DFT-PBEsol predicts that V₂Nb₃N₅ (space group R3̄m) (at a pressure of 6 GPa) has an average volume per atom of 9.5 Å³/atom.

DFT-PBEsol predicts that Laves phase Bi₂Rb has an average volume per atom of 36.1 Å³/atom.

DFT-PBEsol predicts that InZnAs (space group F-43m) has an average volume per atom of 23.1 Å³/atom.

DFT-PBE predicts that C3Si3N8 (space group R3) has an average volume per atom of 9.1 Å³/atom.

r²SCAN+rVV10 gives Ga₂InP₂Sb (space group Imm2) an average volume per atom of 24.3 Å³/atom.

rev-vdW-DF2 gives Ge₂Bi₂Te₅ (space group R3m) (biaxial ε_∥ = -0.5%, (0001) plane) an average volume per atom of 31.6 Å³/atom.

DFT-PBE predicts that Tl₁₁Mn₂K₅ (space group Amm2) has an average volume per atom of 35.2 Å³/atom.

DFT (r2SCAN) predicts that Sn₂HfBa₃S₉ (space group Cmmm) has an average volume per atom of 25.3 Å³/atom.

DFT-PBEsol gives ordered PbHf₀.₅Ti₀.₅O₃ (space group P4/mmm) an average volume per atom of 13.1 Å³/atom.

DFT-PBEsol gives In3ScO6 (space group R-3) (R-3 order with 50% unlike pairs) an average volume per atom of 12.4 Å³/atom.

Experiment gives TiTe2 (P-3m1) at ambient pressure a volume of 26.76 Å³/atom (diffraction). optB88-vdW predicts that 1T-TiTe₂ (space group P3̄m1) (at a pressure of 2 GPa) has an average volume per atom of 26.7 Å³/atom.

Measurements on unstrained TaS2 (Fmm2) find a volume of 35.06 Å³/atom (diffraction). vdW-DF-C09 gives TaS₂ (space group R3̄m) (biaxial ε_∥ = -1%, (0001) plane) an average volume per atom of 18.3 Å³/atom.

DFT-PBE gives ilmenite-type ZnGeO₃ (biaxial ε_∥ = +0.5%, (101̄0) plane) an average volume per atom of 10.4 Å³/atom.

AM05 gives ordered Mg₀.₂₅Zn₀.₇₅Se₀.₅Te₀.₅ (space group P3m1) (biaxial ε_∥ = +2.4%, (0001) plane) an average volume per atom of 28.0 Å³/atom.

Experimentally, unstrained Bi2ZnBa2 (Ibam) has a volume of 36.96 Å³/atom (200 K, diffraction). DFT-PBE predicts that Bi₂ZnBa₂ (space group Ibam) (biaxial ε_∥ = -1.5%, (010) plane) has an average volume per atom of 37.7 Å³/atom.

GFN1-xTB (tight binding) predicts that AlGaInP₃ (space group P3m1) (biaxial ε_∥ = -1%, (101̄0) plane) has an average volume per atom of 22.8 Å³/atom.

Measurements on unstrained TlCuBa2O5 (P4/mmm) find a volume of 15.71 Å³/atom (diffraction). DFT-PBE predicts that TlCuBa₂O₅ (Tl-1201) (biaxial ε_∥ = +3%, (001) plane) has an average volume per atom of 16.5 Å³/atom.

DFT (r2SCAN) gives WNb₅C₃B₃ (space group P3m1) (at a pressure of 7.5 GPa) an average volume per atom of 11.3 Å³/atom.

MACE-MPA-0 (machine-learned potential) predicts that Hf₃SiGe₂O₁₂ (space group P2) has an average volume per atom of 19.3 Å³/atom.

rigid-ion Morse (force field) gives ordered BaZr₀.₅Ti₀.₅O₃ (space group Pmm2) (biaxial ε_∥ = -0.5%, (010) plane) (remark: doubtful) an average volume per atom of 13.8 Å³/atom.

DFT-PBEsol gives ordered Hf₀.₅Ti₀.₅N (space group P3̄m1) an average volume per atom of 10.4 Å³/atom.

DFT-PBEsol predicts that Mg3ZnO4 (space group P4/mmm) has an average volume per atom of 9.4 Å³/atom.

revPBE gives PbZn₅ (space group R32) an average volume per atom of 19.6 Å³/atom.

DFT (r2SCAN) gives LiHTa2O6 (space group R3) an average volume per atom of 9.6 Å³/atom.

In the lab, TaN (P6/mmm) shows a volume of 11.28 Å³/atom (diffraction). PET-MAD-S 1.6 (machine-learned potential) gives cubic TaN an average volume per atom of 10.6 Å³/atom.

Experiment gives unstrained SiO2 (P6222) a volume of 13.23 Å³/atom (diffraction). Vashishta (force field) gives β-quartz SiO₂ (+0.5% uniaxial strain parallel to [0001]) an average volume per atom of 13.3 Å³/atom.

DFT-PBE predicts that ordered Si₀.₅Sn₀.₅ (space group Fm3̄m) has an average volume per atom of 22.6 Å³/atom.

PET-OMat-S (machine-learned potential) predicts that VTiTaC3 (space group I4mm) (+0.8% biaxial strain in the (001) plane) has an average volume per atom of 10.4 Å³/atom.

As measured, ZrO2 (P42/nmc) has a volume of 11.16 Å³/atom (diffraction). rigid-ion Morse (force field) predicts that tetragonal ZrO₂ (remark: doubtful) has an average volume per atom of 11.0 Å³/atom.

DFT-PBE predicts that TiBi₂ZnO₆ (space group P4mm) has an average volume per atom of 14.0 Å³/atom.

PBE+U gives MnLi₃Rb₂O₄ (space group Ibam) an average volume per atom of 14.5 Å³/atom.

PET-OMat-S (machine-learned potential) gives Fe₂CdSr₃O₆ (space group C2/m) (biaxial ε_∥ = -0.8%, (100) plane) an average volume per atom of 14.8 Å³/atom.